Ca1 Li2 O4 Ti1 in I-42m by HSE06 -> calculated minimum direct band gap 6.40 eV, mass per unit volume 3.07 g/cc, decomposition energy (negative if stable) 15 meV per atom
CuAuAl2Te4 in I-4 by HSE06+D3 -> calculated minimum direct band gap 2.01 eV, mass per unit volume 6.25 g/cc, decomposition energy (negative if stable) 14 meV per atom
BiNOF6 in P-1 by HSE06 -> calculated minimum direct band gap 4.97 eV
ordered K3Ta1.5Nb1.5O12B2 in Pm by HSE06 -> calculated minimum direct band gap 3.94 eV, calculated fundamental gap including spin–orbit effects 3.77 eV
CdAlGe3Si3AsSe in R3m by r²SCAN -> calculated minimum direct band gap 0.87 eV
chalcopyrite CdGeAs2 by HSE06 -> calculated minimum direct band gap 0.52 eV [experiment: band gap 0.57 eV]
As4 Ga2 Hg1 Si1 in I-42m by HSE06 -> calculated minimum direct band gap 1.00 eV, calculated fundamental gap including spin–orbit effects 0.90 eV
B4 Hf2 O24 Rb7 Re3 in P3 by HSE06 -> calculated minimum direct band gap 1.33 eV
Hg3Ga2S2Cl4 in C2/m by HSEsol -> calculated minimum direct band gap 3.40 eV, calculated fundamental gap including spin–orbit effects 3.28 eV, mass per unit volume 5.38 g/cc, decomposition energy (negative if stable) -15 meV per atom
Al2 O6 W1 in P6/mcc by r2SCAN0 -> calculated minimum direct band gap 6.72 eV, mass per unit volume 4.39 g/cc, decomposition energy (negative if stable) 205 meV per atom
calcite-type GaBO3 in R-3c by HSE06 -> calculated minimum direct band gap 6.36 eV
GaNbO4 in C2/m by HSE06 -> calculated minimum direct band gap 5.41 eV
Ge2SiI6 in R-3 by HSE06 -> calculated minimum direct band gap 2.39 eV
Al12 Ca6 Hf6 La6 O48 Sb1 Sc1 in R-3 by r2SCANh -> calculated minimum direct band gap 3.29 eV, mass per unit volume 5.59 g/cc, decomposition energy (negative if stable) 28 meV per atom
Ba2 In1 Li1 Te3 in P-3m1 by HSE06 -> calculated minimum direct band gap 1.79 eV, calculated fundamental gap including spin–orbit effects 1.35 eV
As2 Fe1 in Pnnm by HSE06 -> calculated minimum direct band gap 1.74 eV
Ge1 Se2 in Ibam by HSE06+D3 -> calculated minimum direct band gap 1.98 eV, calculated fundamental gap including spin–orbit effects 1.49 eV, mass per unit volume 4.67 g/cc, decomposition energy (negative if stable) 46 meV per atom [experiment: Ge1 Se2 (P21/c): band gap 2.5 eV (crystalline); Ge1 Se2 (amorphous): optical gap 2.18 eV (298 K, Tauc gap); Ge1 Se2 (orthorhombic): density 4.345 g/cm³]
TlScS2 in P63/mmc by HSE06 -> calculated minimum direct band gap 2.64 eV
Al1 As4 Ga1 Ge1 Mg1 in I-4 by r2SCANh -> calculated minimum direct band gap 1.91 eV, calculated fundamental gap including spin–orbit effects 1.83 eV, mass per unit volume 4.35 g/cc, decomposition energy (negative if stable) 14 meV per atom
N1 O1 S2 Y3 in C2/m by HSE06 -> calculated minimum direct band gap 3.38 eV, mass per unit volume 4.44 g/cc, decomposition energy (negative if stable) 8 meV per atom
Cl1 Ga1 Te1 in Pnnm by HSE06+D3 -> calculated minimum direct band gap 3.18 eV, calculated fundamental gap including spin–orbit effects 2.84 eV, mass per unit volume 4.64 g/cc, decomposition energy (negative if stable) -45 meV per atom [experiment: Cl1 Ga1 Te1 (phase not stated): density 4.17 g/cm³]
KFeF3 in Pm-3m by r²SCAN -> calculated minimum direct band gap 1.29 eV
Li1 Ni2 O4 in P4332 by r2SCAN+U -> calculated minimum direct band gap 1.13 eV
O4 Ta1 V1 in Cmmm by r2SCANh -> calculated minimum direct band gap 2.18 eV, mass per unit volume 7.43 g/cc, decomposition energy (negative if stable) 39 meV per atom